{"compound": "lanthanum niobium rhenium oxide LaNbReO6", "space_group": "No. 12", "method": "DFT-r2SCAN", "largest local moment [μB]": 1.20, "μ_0M_s [T]": 0.00, "magnetic energy difference ΔE = E_other − E_FM (lowest-energy other order) [meV per magnetic atom]": -136}
{"compound": "Zn2CoSe3·8H2O", "space_group": "No. 4", "method": "r²SCAN+rVV10", "remark": "the magnetic order is undecided", "largest local moment [μB]": 2.34, "μ_0M_s [T]": 0.00, "magnetic energy difference ΔE = E_other − E_FM (lowest-energy other order) [meV per magnetic atom]": -89}
{"compound": "CuI", "space_group": "Fm-3m", "method": "r²SCAN+rVV10", "cell volume per atom [Å³ per atom]": 22.8, "measured": "CuI (F-43m): volume 29.08 Å³/atom (diffraction)"}
{"compound": "rubidium bromide RbBr3", "space_group": "No. 62", "method": "DFT-r2SCAN", "cell volume per atom [Å³ per atom]": 36.1}
{"compound": "TlPdCrF6", "space_group": "F-43m", "method": "r²SCAN+U", "cell volume per atom [Å³ per atom]": 15.3}
{"compound": "lanthanum gold oxide LaAuO2", "space_group": "No. 58", "method": "DFT-HSE06", "computed minimum vertical gap between the valence and conduction bands [eV]": 3.30}
{"compound": "iron gallium sulfide Fe2Ga2S5", "space_group": "No. 194", "method": "r²SCAN+rVV10", "heat of formation [eV/atom]": -0.66}
{"compound": "Ca13Zn6", "space_group": "Im-3", "system": "no spin", "method": "DFT-r2SCAN", "heat of formation [eV/atom]": -0.12}
{"compound": "Ta2Mn3Fe intermetallic", "space_group": "No. 194", "method": "DFT-r2SCAN", "cell volume per atom [Å³ per atom]": 13.6}
{"compound": "Bi2 Mg2 O9 Si2", "space_group": "No. 55", "method": "DFT-r2SCAN", "heat of formation [eV/atom]": -2.46}
{"compound": "HgMo6S8", "space_group": "P-1", "method": "DFT-r2SCAN", "heat of formation [eV/atom]": -0.68}
{"compound": "sodium lanthanum iridium oxide NaLa2IrO6", "space_group": "No. 14", "method": "DFT-r2SCAN", "cell volume per atom [Å³ per atom]": 13.4, "measured": "volume 13.35 Å³/atom (diffraction)"}